Computed values

Q: What does TASK give for Zr₂GeP₃ [No. 115] (with the lattice vectors of Zr₂GeAs₃)?
A: The DOS within ~0.2 eV of EF is 0.313 states/eV per atom.

Task: estimate the N12-SX result for CaNb₂S₆ [No. 12] (uniaxial strain ε = -2% along [100]).
Answer: calculated Eg (direct) 1.953 eV

Task: estimate the rMS-RPBEl result for Sr₃Mg₄La [No. 123] (with the lattice vectors of Ba₃Mg₄La).
Answer: DOS within ~0.2 eV of EF 1.091 states/eV per atom

Task: estimate the HSE06 result for LaGa₂ [No. 191] (with the lattice vectors of CaGa₂) (remark: doubtful: it relaxed to a cell whose proportions differ from the given one's by over 8%).
Answer: DOS within ~0.2 eV of EF 0.392 states/eV per atom and ⟨vF⟩ 6.268 10⁵ m/s

Q: What does r2SCAN give for CaZrO₃ (calcium zirconium oxide) [No. 63]?
A: The V/N is 13.1 Å^3/atom.
Experiment gives CaZrO3 (Pm-3m) a volume of 12.99 Å³/atom (diffraction).

Task: estimate the OFR2 result for WMoRuNi [Pmm2].
Answer: DOS within ~0.2 eV of EF 0.952 states/eV per atom and ⟨vF⟩ 3.460 10⁵ m/s

Q: What does PBEsol give for Ga₄AlBN₄Sb₂ [No. 8]?
A: The DOS within ~0.4 eV of EF is 0.196 states/eV per atom.

Task: estimate the r2SCAN result for Ba₃Cu₂P₄ [No. 12].
Answer: E_f -0.86 eV/atom

Task: estimate the HSE06 result for K2SI3Br3 [Fmm2] (+2.4% biaxial strain in the (001) plane, other dimensions held) (remark: doubtful).
Answer: mh* (harmonic average over directions) 0.891 m_0

Q: What does PBEsol give for MnFeGe [P63/mmc] (at 9 GPa)?
A: The V/N is 11.2 Å^3/atom.

Q: What does r2SCANh give for PbGeSi4N8 [I-4] (+1.5% shear strain between [100] and [001])?
A: The calculated energy band gap is 3.14 eV.

Task: estimate the LDA result for CaZnBiSb [No. 139] (+1% equibiaxial strain in (100)).
Answer: DOS within ~0.2 eV of EF 0.178 states/eV per atom

Task: estimate the r2SCAN result for Li₃YAs₂ [No. 164].
Answer: mh* (harmonic average over directions) 0.287 m_0

Q: What does BEEF-vdW give for SrAuIn₂Ge [No. 107]?
A: The calculated energy band gap is 0.00 eV.

Q: What does HSE06 give for Cu2O [P42/mnm] (remark: doubtful: it includes the strain energy of another functional's geometry)?
A: The E_f is -0.26 eV/atom.
In the lab, Cu2O (cubic, Pn-3m) shows a formation enthalpy of -168.6 kJ/mol, or -0.5825 eV/atom.

Task: estimate the AM05 result for Y₄SnTe₄ [No. 12] (remark: doubtful: it includes the strain energy of another functional's geometry).
Answer: E_f -1.30 eV/atom

Task: estimate the r2SCAN result for Sr2Au3Ag4 [Fmmm] (+1.5% uniaxial strain along [001], other dimensions held).
Answer: DOS within ~0.2 eV of EF 0.336 states/eV per atom, strain energy 1.676 meV per atom and uniaxial stress (tension positive) 1.509 GPa

Task: estimate the PBEsol result for Sc₂YAlN₄ [No. 8].
Answer: K0 184 GPa

Task: estimate the r2SCAN result for Mo₃Cr₂ [No. 123] (uniaxial strain ε = +2.4% along [001]).
Answer: V/N 14.1 Å^3/atom

Task: estimate the HSE06 result for tetragonal lead(II,IV) oxide (uniaxial strain ε = -2.4% along [110]).
Answer: calculated Eg (direct) 2.103 eV

Q: What does PET-MAD-S 1.6 (machine-learned potential) give for Au2AgSn4 [R-3m]?
A: The arithmetic mean of the Voigt and Reuss shear moduli is 15.76 GPa, the Hill Young's modulus EH is 43.95 GPa, the C11 is 90.65 GPa, the C12 is 59.01 GPa, the C13 is 56.16 GPa and the C33 is 102.5 GPa.

Q: What does r2SCAN+D3(BJ) give for face-centered cubic argon (+1.6% equibiaxial strain in (111))?
A: The calculated Eg (direct) is 9.534 eV.
Measurements on unstrained Ar (fcc, Fm-3m) find a band gap of 14.15 eV.

Q: What does r2SCAN give for Ta2SnTe4 [Imm2]?
A: The V/N is 28.9 Å^3/atom.

Task: estimate the PBEsol result for PdGe [Cmcm].
Answer: K0 143 GPa